Calculated properties

Calculations on monoclinic HfZrTa<sub>2</sub>O<sub>8</sub> in #6 with r2SCAN yield an average volume per atom of 11.1 Å³ per atom.

With PBE, we obtain for Nd2CoO4 in I4/mmm an average volume per atom of 12.7 Å³ per atom.

With revPBE, we obtain for trigonal ordered W<sub>0.5</sub>Mo<sub>0.5</sub>N in #156 an average volume per atom of 12.0 Å³ per atom.

Calculations on L12 Au<sub>3</sub>Ni (at 8 GPa) with PBEsol yield an average volume per atom of 15.0 Å³ per atom.

With PET-OMat-S (machine-learned potential), we obtain for CuPt-ordered InGaSb2 in R3m an average volume per atom of 33.3 Å³ per atom.

With PBE, we obtain for orthorhombic TiWO<sub>5</sub> in #38 an average volume per atom of 13.2 Å³ per atom.

Calculations on M'-type yttrium orthotantalate (+1% uniaxial strain along [010]) with PBE yield an average volume per atom of 12.7 Å³ per atom. When unstrained YTaO4 (P2/c) is measured, the volume is 12.21 Å³/atom (diffraction).

With MACE-MPA-0 (machine-learned potential), we obtain for monoclinic Al<sub>5</sub>InGa<sub>2</sub>Sb<sub>2</sub>As<sub>6</sub> in #6 (+2% uniaxial strain along [010]) an average volume per atom of 25.8 Å³ per atom.

Calculations on hexagonal dicobalt germanide (at 4 GPa) with PET-MAD-S 1.6 (machine-learned potential) yield an average volume per atom of 10.9 Å³ per atom.

Calculations on trigonal Cd<sub>2</sub>HgF<sub>6</sub> in #164 with r2SCAN yield an average volume per atom of 13.5 Å³ per atom.

Calculations on cubic Lu<sub>3</sub>Co<sub>6</sub>Ga<sub>2</sub> in #229 with PBE yield an average volume per atom of 15.4 Å³ per atom.

Calculations on rhombohedral ordered InP<sub>0.5</sub>Sb<sub>0.5</sub> in #160 (at 2 GPa) with PBE yield an average volume per atom of 30.0 Å³ per atom.

Calculations on monoclinic ordered PbSe<sub>0.5</sub>Te<sub>0.5</sub> in #8 with PET-OMat-S (machine-learned potential) yield an average volume per atom of 32.9 Å³ per atom.

With SCAN, we obtain for zinc-blende gallium(III) antimonide in #216 an average volume per atom of 28.4 Å³ per atom.

Calculations on orthorhombic W<sub>2</sub>Mo<sub>2</sub>Ge<sub>3</sub>Si<sub>5</sub> in #38 with PBEsol yield an average volume per atom of 13.9 Å³ per atom.

Calculations on orthorhombic Cu<sub>3</sub>TaAs<sub>2</sub>I<sub>2</sub> in #35 (at 3 GPa) with PET-MAD-S 1.6 (machine-learned potential) yield an average volume per atom of 23.2 Å³ per atom.

Calculations on rhombohedral potassium hexafluorobromate(V) in #148 with vdW-DF-C09 yield an average volume per atom of 14.2 Å³ per atom.

With PBEsol, we obtain for ScGaN2 in P4/mmm (at 12 GPa) an average volume per atom of 10.0 Å³ per atom.

With rigid-ion Morse (force field), we obtain for monoclinic GeSi<sub>2</sub>O<sub>6</sub> in #5 an average volume per atom of 13.7 Å³ per atom.

With rigid-ion Morse (force field), we obtain for rhombohedral SrAl<sub>2</sub>SnO<sub>6</sub> in #155 an average volume per atom of 10.5 Å³ per atom.

With PBE, we obtain for Cu6SeS5 in P3m1 (at 4.5 GPa) an average volume per atom of 16.8 Å³ per atom.

Calculations on trigonal Pt<sub>2</sub>Pd<sub>3</sub>Ge<sub>2</sub>V<sub>3</sub> in #156 with PET-OMat-S (machine-learned potential) yield an average volume per atom of 17.3 Å³ per atom.

Calculations on trigonal ordered Ga<sub>0.5</sub>Al<sub>0.5</sub>N in #156 (+3% biaxial strain in the (0001) plane) with PET-OMAD-S (machine-learned potential) yield an average volume per atom of 11.4 Å³ per atom.

With PET-OMat-S (machine-learned potential), we obtain for tetragonal NbTi<sub>2</sub>MoN<sub>4</sub> in #123 (at 6 GPa) an average volume per atom of 9.9 Å³ per atom.